At the r2SCAN+SOC level, MoTiSi₄C₆ (Pmm2, no. 25) shows an average DOS within approximately ±0.4 eV of the Fermi level of 0.227 states/eV per atom.
According to PBEsol, SnIrCoTi (I-4m2, no. 119) has an elastic constant C44 of 82.54 GPa, a ν (Hill average) of 0.334, an isotropic aggregate VP of 5.181 km/s, a transverse sound velocity vt of the polycrystalline aggregate of 2.589 km/s and a Debye temperature derived from elastic moduli of 354.1 K.
At the r2SCAN+D3(BJ) level, ordered AlTe₀.₂₅Se₀.₂₅S₀.₅ (R3m, no. 160) shows an atomic volume of 24.8 Å3/atom.
According to PBEsol, IrFe₅ (Cmmm, no. 65) (remark: without LO-TO splitting) has a highest-frequency Γ mode without LO–TO splitting of 312 cm^-1.
According to rVV10, ordered SbSeBr₀.₇₅Cl₀.₂₅ (Cm, no. 8) has an enthalpy of formation of -0.58 eV/atom.
According to SevenNet-0 (machine-learned potential), ordered Mg₀.₂₅Cd₀.₅Zn₀.₂₅S (R3m, no. 160) has an atomic volume of 23.9 Å3/atom.
According to PBEsol, ordered Ba₀.₅Sr₀.₅ (Pmmn, no. 59) has an atomic volume of 54.9 Å3/atom.
According to HSE06, RbScO2 (P63/mmc) (at 6 GPa) has a computed minimum vertical band gap of 5.622 eV.
At the HISS level, ordered Sr₀.₅Ca₀.₅Ir₂Ge₂ (Cmmm, no. 65) ((001)-plane biaxial strain: +1.5%) shows an atomic volume of 18.6 Å3/atom.
At the SevenNet-l3i5 (machine-learned potential) level, Sr2NiCuAs2 (P-6m2) shows a Hill shear modulus of 29.56 GPa, a VRH Young's modulus of 75.96 GPa, an elastic constant C11 of 112.4 GPa, an elastic constant C12 of 45.24 GPa, an elastic constant C13 of 35.66 GPa and an elastic constant C33 of 81.30 GPa.
At the rev-vdW-DF2 level, Al₅NbTi₂ (Pmm2, no. 25) shows an average DOS within approximately ±0.2 eV of the Fermi level of 0.498 states/eV per atom.
At the PBEsol level, AuRb₃KICl₂ (Pm, no. 6) shows an atomic volume of 38.4 Å3/atom.
According to PET-OMAD-S (machine-learned potential), HfZrPd2 (Pmmm) (remark: doubtful) has a lowest zone-center optical phonon frequency (negative if imaginary) of 92.31 cm^-1.
At the HSEsol level, GaCuYCa (F-43m, no. 216) shows an incompressibility of 59 GPa.
At the PET-OMAD-S (machine-learned potential) level, Tl₂Sr₃As₄ (C2/m, no. 12) shows a lowest zone-center optical phonon frequency (negative if imaginary) of 34.51 cm^-1.
At the PET-OMat-S (machine-learned potential) level, ordered Si₂.₅Ge₁.₅C (Cm, no. 8) shows an atomic volume of 16.3 Å3/atom.
At the HSE06 level, MoSi2-type AlAu₂ (I4/mmm, no. 139) (+1.6% strain applied along the [110] axis) shows a computed energy gap of 0.00 eV. As measured, unstrained AlAu2 (phase not stated) has a band gap of 0 eV (metallic, no gap).
At the SOGGA level, NaCl-type ScS (-1.5% strain applied along the [001] axis) shows an atomic volume of 16.7 Å3/atom. When unstrained ScS (Fm-3m) is measured, the volume is 17.23 Å³/atom (diffraction).
At the r2SCAN level, TiTe₃ (P4/mmm, no. 123) shows a lowest zone-center optical phonon frequency (negative if imaginary) of 58.74 cm^-1.
At the HSE06 level, Ti4IrAu (P4/mmm) shows an incompressibility of 173 GPa.
At the PBEsol level, Fe₅Hf (F-43m, no. 216) (+2.4% strain applied along the [110] axis) (remark: without LO-TO splitting) shows a highest-frequency Γ mode without LO–TO splitting of 416 cm^-1.
According to r2SCAN, PtLi₂O₃ (C2/m, no. 12) (under 5 GPa pressure) has a lowest zone-center optical phonon frequency (negative if imaginary) of 160.9 cm^-1, a ⟨ε∞⟩ of 5.066 and a n∞ (orientational average) of 2.251.
At the r2SCAN level, orthorhombic PdTi martensite shows a unit-cell parameter a of 4.561 angstrom, a b-axis lattice constant of 2.778 angstrom, a unit cell dimension c of 4.875 angstrom, a crystal density of 8.297 g cm⁻³, an avg. NN distance rNN of 2.722 angstrom and a d_min(Ti–first shell) of 2.722 angstrom. As measured, PdTi (Pmma) has a = 4.56 Å (powder, X-ray diffraction, on the paper's own axes).
At the PBEsol level, NaAg3Cl2I2 (C2) shows a lowest zone-center optical phonon frequency (negative if imaginary) of 23.59 cm^-1, a ⟨ε∞⟩ of 4.177 and a n∞ (orientational average) of 2.044.
At the SevenNet-0 (machine-learned potential) level, ordered Mg₀.₇₅Hg₀.₂₅S₀.₅Se₀.₅ (R3m, no. 160) shows an incompressibility of 48 GPa.
According to r2SCAN, ordered Cs₀.₅K₁.₅Te (P-4m2, no. 115) has an enthalpy of formation of -1.20 eV/atom.
At the HSE06 level, MnFeNiGa (F-43m) (remark: doubtful) shows an enthalpy of formation of -0.05 eV/atom.
At the LDA level, AgInGa4Te4Se4 (P-42m) (remark: doubtful: the gap is so narrow that the bands may be inverted) shows a me* of 0.05 m_e.
At the TASK level, cubic BN (-1% strain applied along the [111] axis) shows a computed minimum vertical band gap of 10.24 eV. Experimentally, BN (hexagonal (h-BN), P63/mmc) has a smallest direct gap of 6.4 eV (film, 300 K, photocurrent spectroscopy).
At the SG4 level, Sn₃Si₄Ge₂C₃ (Cm, no. 8) shows an atomic volume of 18.2 Å3/atom.
At the PET-OMAD-S (machine-learned potential) level, Zn₃PtBa (I4mm, no. 107) shows an incompressibility of 61 GPa.
At the PBEsol level, half-Heusler PtMgSb (F-43m, no. 216) shows an atomic volume of 20.6 Å3/atom.